Simulation summary

DFT (r2SCAN) predicts that the Zr-Co-In-Sn compound Zr$_{4}$Co$_{2}$In$_{3}$Sn$_{2}$ in P2/m has a G of 57 GPa and a Young's modulus (Y) of 143 GPa. DFT (r2SCAN) predicts that Zr4NiGe in P4/mcc has an E$_{form}$ of -0.51 eV atom⁻¹. DFT (r2SCAN) gives Ni7PtGe8 in P-1 a density of 8.98 g/cm^3, an energy above the lowest-energy combination of other phases of 5 meV per atom, an atomisation energy per atom of 4.62 eV atom⁻¹ and an electronic DOS g(E$_{F}$) of 0.30 per eV per atom. DFT (r2SCAN) gives the Ni-Ru compound Ni$_{2}$Ru in C2/m a maximum local moment m$_{max}$ of 0.61 Bohr magnetons, a volume magnetization μ$_{0M}$ of 0.43 T, a magnitude of the spin polarization at the Fermi level of 31 % and an E(lowest non-FM order) − E(FM) of 10 meV per magnetic atom. r2SCAN+rVV10 gives the (130) surface of Ba5OS4 in I4 an ionization potential of 4.24 eV. r2SCAN+D4 predicts that platinum iridium telluride (PtIrTe$_{3}$) in R$\bar{3}$m has a density of 10.74 g/cm^3, an energy above the lowest-energy combination of other phases of 48 meV per atom and an electronic DOS g(E$_{F}$) of 0.54 per eV per atom. DFT (r2SCAN) predicts that SrCu2Ga in Fm-3m has an RMS Fermi velocity v$_{F}$,rms of 6.38 10⁵ m/s, a plasma energy along the a direction of 5.84 eV, a plasma frequency ω$_{p}$ along b of 5.84 eV and a plasma energy along the c direction of 5.84 eV. DFT (r2SCAN) predicts that As$_{4}$Cd$_{3}$GeK$_{2}$ in Cm has an E$_{form}$ of -0.37 eV atom⁻¹. DFT (r2SCAN) predicts that thortveitite (Sc2Si2O7) in C2/m has a density of 3.39 g/cm^3, an energy above the lowest-energy combination of other phases of -31 meV per atom and an atomisation energy per atom of 6.81 eV atom⁻¹. In the lab, Sc2Si2O7 (C2/m) shows a density of 3.3 g/cm³ (thortveitite). r2SCAN+rVV10 predicts that the (112) surface of NaCuTe in P4/nmm has a surface energy of 0.40 J m⁻². DFT (r2SCAN) gives sinhalite (AlBMgO$_{4}$) a mean sound velocity (Debye average) of 6.53 km/s, a longitudinal sound velocity along the fastest direction of 11.54 km/s, a minimum acoustic velocity v$_{min}$ over all propagation directions of 5.41 km/s, a polycrystalline specific acoustic impedance ρv_L of 34.4 MRayl and a Cahill minimum thermal conductivity κ$_{min}$ at room temperature of 1.77 W m⁻¹ K⁻¹. r2SCAN+U predicts that calcium cadmium zinc oxide (Ca$_{14}$CdZnO$_{16}$) in Pmmm has a V/N of 13.5 Å³ per atom. r2SCAN+rVV10 predicts that CsCl-type CaO has a V/N of 12.1 Å³ per atom. In experiments on CaO (Fm-3m), the volume is 13.91 Å³/atom (diffraction). linear response in r2SCAN gives palladium cadmium hydride (Pd$_{6}$Cd$_{2}$H) in Fm$\bar{3}$m a λ$_{e}$-ph of 0.31. DFT (r2SCAN) predicts that bismuth iridium oxide (Bi$_{6}$IrO$_{12}$) in R$\bar{3}$ (remark: without scattering by spins) has a κ$_{L}$ along a at room temperature (BTE, r2SCAN) of 1.59 W m⁻¹ K⁻¹, a κ$_{ph}$(300 K) parallel to b from the Peierls–Boltzmann equation at the r²SCAN level of 1.59 W m⁻¹ K⁻¹, a phonon thermal conductivity along the c axis at room temperature from r2SCAN Boltzmann transport calculations of 2.25 W m⁻¹ K⁻¹, an isotopically pure average lattice thermal conductivity at room temperature (r2SCAN, BTE) of 1.81 W m⁻¹ K⁻¹ and a lattice contribution to the thermal conductivity at room temperature, maximized over direction (Boltzmann equation, r2SCAN functional) of 2.25 W m⁻¹ K⁻¹. r2SCAN+rVV10 predicts that the Th-Pd-Ag compound ThPd$_{5}$Ag$_{2}$ in I4/mmm has a K$_{0}$ of 150 GPa.